Calculated properties

Compound	Symmetry	System	Theory	Remark	Result	experimental value
FeAl	R-3m	-	WC	-	density of states within about 0.4 eV of the Fermi level 1.062 states/eV per atom; spin polarisation near the Fermi level -61.79 %; largest spin moment on one atom 0.707 μB	FeAl (Pm-3m): ordered moment = 0 μB (for Fe)
monoclinic PtPdSi2	P2_1/m	Fe_Pd, under -3% of biaxial strain in the (010) plane (on the ordered crystal's own axes), 1 in 8	DFT-r2SCAN	-	density of states within about 0.4 eV of the Fermi level 0.215 states/eV per atom	-
monoclinic ordered Zr0.5Hf0.5Si	P2_1/m	-	DFT-r2SCAN	-	density of states within about 0.4 eV of the Fermi level 0.262 states/eV per atom	-
trigonal SnPt2Se6	P-3m1	neutral Vac_Sn, 36-atom cell	rev-vdW-DF2	-	density of states within about 0.4 eV of the Fermi level 0.396 states/eV per atom	-
hexagonal TiWCS	P-6m2	O_S (next to 6 W), 1 in 8	DFT-PBE	-	density of states within about 0.4 eV of the Fermi level 0.431 states/eV per atom	-
trigonal TaNbC	P3m1	-	LAK	-	density of states within about 0.4 eV of the Fermi level 0.272 states/eV per atom	-
α′-Ag3In	Pm-3m	Cd_In, 1 in 8	DFT-PBEsol	-	density of states within about 0.4 eV of the Fermi level 0.301 states/eV per atom	-
bcc Fe	Im-3m	-	DFT-PBE	-	density of states within about 0.4 eV of the Fermi level 0.925 states/eV per atom; spin polarisation near the Fermi level 31.21 %; largest spin moment on one atom 2.173 μB; Drude plasma energy (mean over directions) 6.728 eV; resistivity times mean free path, ρλ (mean over directions) 5.402 10⁻¹⁶ Ω m²	ordered moment = 2.2 μB (bcc, for Fe, 0 K, neutron diffraction), plasma energy = 4.1 eV
Zr2CSi	Pmc21	neutral C-on-Si antisite, 32-atom cell	DFT-PBE	-	density of states within about 0.4 eV of the Fermi level 0.325 states/eV per atom	-
monoclinic ordered Ba0.5Ca0.5Si2	P2/m	Y_Ba, 1 in 4	DFT-PBE	-	density of states within about 0.4 eV of the Fermi level 0.273 states/eV per atom	-
Cu2Sb	P4/nmm	neutral Cu vacancy (12-fold site), 24-atom cell	DFT-r2SCAN	-	density of states within about 0.4 eV of the Fermi level 0.319 states/eV per atom	-
Pt2Ni6GeSi3	Pm	As substituting for Si (site 1 of 3), 1 in 6	DFT-PBEsol	-	density of states within about 0.4 eV of the Fermi level 0.346 states/eV per atom	-
hexagonal NbMoTe4	P-6m2	neutral H_i, 24-atom cell	rVV10	-	density of states within about 0.4 eV of the Fermi level 0.341 states/eV per atom	-
trigonal MoW5C3Si3	P31m	-	DFT-PBE	-	density of states within about 0.4 eV of the Fermi level 0.401 states/eV per atom	-
diamond-cubic Ge	Fd-3m	P substituting for Ge, 1 in 32	DFT-PBEsol	-	density of states within about 0.4 eV of the Fermi level 0.198 states/eV per atom	-
hexagonal ZrSSe	P-6m2	neutral Vac_Zr (next to 6 S), 24-atom cell	GFN1-xTB (tight binding)	doubtful: it relaxed to a cell whose proportions differ from the given one's by over 8%	density of states within about 0.4 eV of the Fermi level 0.553 states/eV per atom	-
monoclinic CuAlSiSe4	C2	Ag_Cu, 1 in 6	DFT-PBE	doubtful	density of states within about 0.4 eV of the Fermi level 0.290 states/eV per atom	-
VGaO3	R-3	-	AM05	doubtful	density of states within about 0.4 eV of the Fermi level 0.426 states/eV per atom; spin polarisation near the Fermi level 93.26 %	-
tetragonal ScNi2Si2	I4/mmm	-	DFT-PBE	-	density of states within about 0.4 eV of the Fermi level 0.640 states/eV per atom	-
NbMoSe4	-	nanosheet	DFT-r2SCAN	-	density of states within about 0.4 eV of the Fermi level 0.520 states/eV per atom	-
rutile VO2	P42/mnm	-	DFT-PBE	-	density of states within about 0.4 eV of the Fermi level 0.499 states/eV per atom; spin polarisation near the Fermi level 86.35 %; largest spin moment on one atom 1.025 μB	-
monoclinic VMo3Te4S4	Pm	-	r²SCAN+D3(BJ)	-	density of states within about 0.4 eV of the Fermi level 0.353 states/eV per atom; energy of mixing from VMo3Te8 and VMo3S8 in the Pm structure -17.42 meV/atom	-
trigonal ordered Bi2Te0.25Se0.75	P3m1	Sn_Bi (site 6 of 8), 1 in 32	r²SCAN+D3(BJ)-ATM	-	density of states within about 0.4 eV of the Fermi level 0.420 states/eV per atom	-
tetragonal Sr2SnRuO6	I4/m	-	DFT (LDA)	-	density of states within about 0.4 eV of the Fermi level 0.399 states/eV per atom; spin polarisation near the Fermi level -68.93 %; largest spin moment on one atom 1.040 μB	-
trigonal TiOsP	P31m	neutral He_i, 27-atom cell	DFT-PBEsol	-	density of states within about 0.4 eV of the Fermi level 0.553 states/eV per atom	-
cubic FeGa	Pm-3m	Li_Ga, 1 in 16	DFT-PBEsol	-	density of states within about 0.4 eV of the Fermi level 1.127 states/eV per atom; spin polarisation near the Fermi level -64.35 %; net spin moment of the cell 13.54 μB; largest spin moment on one atom 1.005 μB	-
orthorhombic ordered TiGa0.5Al0.5	Cmmm	under +0.75% of biaxial strain in the (100) plane ({100} on the underlying tetragonal axes)	DFT-PBE	-	density of states within about 0.4 eV of the Fermi level 0.804 states/eV per atom	-
RuNiAl3	I4mm	neutral Al vacancy (next to 2 Al, 4 Ni and 4 Ru), 25-atom cell	DFT-r2SCAN	-	density of states within about 0.4 eV of the Fermi level 0.351 states/eV per atom	-
monoclinic AlB2P2As	Cm	under +3% of biaxial strain in the (10-10) plane (on the ordered crystal's own axes)	DFT-r2SCAN	-	density of states within about 0.4 eV of the Fermi level 0.244 states/eV per atom	-
tetragonal WGeSi	P4/mmm	Zn_Si, 25% Zn	DFT-PBE	-	density of states within about 0.4 eV of the Fermi level 0.321 states/eV per atom	-
tetragonal Hf2CuZnSi4	P-4m2	-	DFT-PBEsol	-	density of states within about 0.4 eV of the Fermi level 0.171 states/eV per atom	-
monoclinic HfPtSe3Te	Pm	I_Se (site 1 of 3), 8.33% I	r²SCAN+D3(BJ)	-	density of states within about 0.4 eV of the Fermi level 0.297 states/eV per atom	-